{"formula": "GaSnTe2", "sg": "P4/mmm", "xc": "rev-vdW-DF2", "calculated band gap [eV]": 0.00}
{"formula": "zinc-blende InP", "sg": "F-43m", "case": "(110) surface, 10.4 Å film", "xc": "DFT (r2SCAN)", "calculated band gap [eV]": 1.39, "measured": "bulk InP (cubic (-43m), F-43m): band gap = 1.35 eV"}
{"formula": "Ba4BiSb", "sg": "I4mm", "xc": "vdW-DF-C09", "calculated band gap [eV]": 0.00}
{"formula": "GaTe", "sg": "R3m", "case": "sheet, 2 layers", "xc": "PBE+D3(BJ)", "calculated band gap [eV]": 0.89, "measured": "GaTe (C2/m): band gap = 1.67 eV (nanostructure, 4 layers, room-temperature photoluminescence peak)"}
{"formula": "RbBiO2", "sg": "C2/c", "case": "(001) surface, 5.0 Å film", "xc": "r2SCAN+D3(BJ)", "calculated band gap [eV]": 2.66}
{"formula": "GeTiN2O", "sg": "P21", "xc": "mBJ", "calculated band gap [eV]": 3.37}
{"formula": "Ge2BiSbTe5", "sg": "Cm", "case": "(010) surface, 6.1 Å thick film", "xc": "hybrid DFT (HSE06)", "calculated band gap [eV]": 0.89}
{"formula": "PtPdSi2", "sg": "Pmn21", "case": "(100) surface, 7.1 Å thick film", "xc": "rev-vdW-DF2", "calculated band gap [eV]": 0.00}
{"formula": "Ni5PtSi3", "sg": "Amm2", "xc": "DFT (r2SCAN)", "calculated band gap [eV]": 0.00}
{"formula": "SiC3", "sg": "P-4m2", "xc": "DFT-PBE", "calculated band gap [eV]": 1.31}
{"formula": "Ba2SiGeO6", "sg": "P21", "xc": "DFT-PBEsol", "calculated band gap [eV]": 3.97}
{"formula": "ordered GaSe0.5S0.5", "sg": "R3m", "case": "2D form, 3 ML", "xc": "PBE0@PBE", "calculated band gap [eV]": 2.76}
{"formula": "CaF2", "sg": "Fm-3m", "xc": "AM05", "calculated band gap [eV]": 7.38, "measured": "band gap = 12.0 eV"}
{"formula": "ZnGa2S4", "sg": "R-3m", "case": "2D form, 2 ML", "xc": "HSEsol", "calculated band gap [eV]": 2.12}
{"formula": "Li2PdH2", "sg": "Fmmm", "xc": "WC", "calculated band gap [eV]": 0.00}
{"formula": "2H-GaP", "case": "(10-10) surface, 6.6 Å thick film", "xc": "HSE06@PBE", "calculated band gap [eV]": 2.20, "measured": "GaP (P63mc): band gap = 2.19 eV (nanostructure, film, 10 K, photoluminescence excitation)"}